Computed values

cubic AlTe in Fm3̄m, uniaxial strain ∥ [001]: +1.5% by DFT (PBEsol) → frequency of the lowest Γ-point optical mode (negative values denote imaginary frequencies) 115.5 1/cm
tetragonal Zr₂CB in P4mm by vdW-DF-cx → mean density of states in a window of roughly ±0.4 eV centred on E_F 0.388 states/eV per atom
tetragonal Ca₂AlBiO₆ in I4/m, with the lattice vectors of Sr₂AlBiO₆ by SCAN → calculated min. direct gap 1.452 eV
trigonal Ti₂Si₃C₅ in P3m1 by DFT (PBEsol) → frequency of the lowest Γ-point optical mode (negative values denote imaginary frequencies) 86.94 1/cm
rhombohedral MgZn₃S₂Se₂ in R3m, uniaxial strain ∥ [0001]: -1% by DFT (PBEsol) (remark: without LO-TO splitting) → maximum zone-center phonon frequency (no LO-TO splitting) 380 1/cm
tetragonal LaScIr in P4/nmm by PET-MAD-S 1.6 (machine-learned potential) (remark: doubtful: it relaxed to a cell whose proportions differ from the given one's by over 8%) → incompressibility 74 GPa
cubic ScIr₂Ga in Fm3̄m, (110)-plane biaxial strain: +2%, cell clamped out of plane by DFT (PBEsol) (remark: without LO-TO splitting) → maximum zone-center phonon frequency (no LO-TO splitting) 275 1/cm
hexagonal HfZrVN₃ in P6̄m2 by optB86b-vdW → calculated VBM–CBM gap 0.00 eV
trigonal ZrNbMoN₃ in P3̄m1 by MS-PBEl → cell volume per atom 10.9 A^3/atom
Cd4SSe2Te in I-42m by Stillinger-Weber (force field) (remark: without LO-TO splitting) → maximum zone-center phonon frequency (no LO-TO splitting) 346 1/cm
tetragonal Al₃P₂As in P4̄m2, at a pressure of 3 GPa by r2SCAN meta-GGA → cell volume per atom 20.6 A^3/atom
CuTlTe2 in I-42d, -1.5% biaxial strain in the (001) plane, other dimensions held by rMS-RPBEl → calculated VBM–CBM gap 0.00 eV [lab value: unstrained CuTlTe2 (phase not stated): band gap = 0.9 eV]
BaTl2Te4 in P4/nbm by DFT (PBEsol) (remark: without LO-TO splitting) → maximum zone-center phonon frequency (no LO-TO splitting) 149 1/cm
PtBiTe in Pmn21 by r2SCAN meta-GGA → density 11.14 g/cm^3, mean NN distance 2.745 Å, a 4.251 Å, lattice constant b 5.563 Å, c-axis lattice parameter 6.706 Å, ⟨d_NN⟩ (Bi site, 4-fold coordination) 2.852 Å [lab value: PtBiTe (maslovite, Pa-3): density = 11.81 g/cm³ (calculated from X-ray cell)]
layered hexagonal MgMoN₂, at a pressure of 6 GPa by AM05 → cell volume per atom 9.4 A^3/atom [lab value: MgMoN2 (P63/mmc) at ambient pressure: volume = 9.68 Å³/atom (298 K, diffraction)]
tetragonal La₂Rh₂AlSi in P4mm, with the lattice vectors of La₂Co₂AlSi by AM05 → mean density of states in a window of roughly ±0.2 eV centred on E_F 0.436 states/eV per atom